Simulation summary

IrMnCoSi (iridium manganese cobalt silicide) (F-43m, no. 216) was studied in vdW-DF-cx, where its formation energy from the elements equals -0.41 eV per atom.
SnSi4C5 (Imm2) was studied in PBE+D3(BJ) (remark: doubtful: it includes the strain energy of another functional's geometry), where its formation energy from the elements equals -0.02 eV per atom.
Within GGA-PBEsol, Cs2RbBr3 (cesium rubidium bromide) (I4/mmm, no. 139) is found to have a formation energy from the elements of -2.08 eV per atom.
Within PET-OMat-S (machine-learned potential), ZrSi5C5Sn (P3m1) is found to have a formation energy from the elements of 0.12 eV per atom.
Within GGA-PBEsol, LiInCo4Se8 (lithium indium cobalt selenide) (F-43m, no. 216) is found to have a formation energy from the elements of -0.44 eV per atom.
Within WC, HfTi3V2N6 (Pmm2) (remark: doubtful: it includes the strain energy of another functional's geometry) is found to have a formation energy from the elements of -1.60 eV per atom.
LuBiAl2O6 (lutetium bismuth aluminum oxide) (R32, no. 155) was studied in r²SCAN (remark: doubtful: it includes the strain energy of another functional's geometry), where its formation energy from the elements equals -2.98 eV per atom.
Eu2Cu9Mn3As7 (europium copper manganese arsenide) (Pm, no. 6) was studied in PBE+U, where its formation energy from the elements equals -0.29 eV per atom.
AgPbF6 (silver lead fluoride) (P-1, no. 2) was studied in GGA-PBEsol, where its formation energy from the elements equals -1.58 eV per atom.
Within r²SCAN+D3(BJ), Cu2Cs2Br3Cl3 (Fmm2, no. 42) (remark: doubtful: it includes the strain energy of another functional's geometry) is found to have a formation energy from the elements of -1.36 eV per atom.
the Na-Sn compound NaSn5 (P-421m, no. 113) was studied in PET-OMat-S (machine-learned potential), where its formation energy from the elements equals -0.07 eV per atom.
MoSnTeO8 (P3m1, no. 156) was studied in r²SCAN (remark: doubtful: it includes the strain energy of another functional's geometry), where its formation energy from the elements equals -1.49 eV per atom.
Within PBE+D3(BJ), InSe (indium selenide) (F-43m, no. 216) is found to have a formation energy from the elements of -0.22 eV per atom. Experiment gives InSe (rhombohedral, R3m) a formation enthalpy of -118 kJ/mol (298 K).
SiGe (P3m1, no. 156) was studied in AM05, where its formation energy from the elements equals 0.03 eV per atom.
AgBGe (P63/mmc) was studied in PET-OMAD-S (machine-learned potential), where its formation energy from the elements equals 0.55 eV per atom.
LiTaO3 (Cmcm) was studied in r²SCAN, where its formation energy from the elements equals -2.77 eV per atom. Experimentally, LiTaO3 (rhombohedral, R3c) has a formation enthalpy of -1416 kJ/mol (powder, 298 K, oxide melt solution calorimetry with thermochemical cycle).
SiGe2C (R3m) was studied in GGA-PBEsol, where its formation energy from the elements equals 0.47 eV per atom.
Within GGA-PBEsol, Co3Ta3Ge2Si (P-6, no. 174) is found to have a formation energy from the elements of -0.50 eV per atom.
InBNSb (Cm) was studied in rVV10, where its formation energy from the elements equals 0.20 eV per atom.
Within MS2, HfTa3Si4 (hafnium tantalum silicide) (Pm, no. 6) (remark: doubtful: it includes the strain energy of another functional's geometry) is found to have a formation energy from the elements of -0.39 eV per atom.
Ru3Co6Cu5 (P3m1) was studied in GGA-PBE (remark: doubtful: it includes the strain energy of another functional's geometry), where its formation energy from the elements equals 0.16 eV per atom.
Within PBE+U, Cs3Cd2CoF9 (cesium cadmium cobalt fluoride) (Amm2, no. 38) is found to have a formation energy from the elements of -2.68 eV per atom.
the Gd-Pd-Ga compound GdPd2Ga (Pnma, no. 62) was studied in PBE+U, where its formation energy from the elements equals -0.85 eV per atom.
Within r²SCAN+rVV10, GeTiO3 (Pm-3m, no. 221) is found to have a formation energy from the elements of -2.17 eV per atom.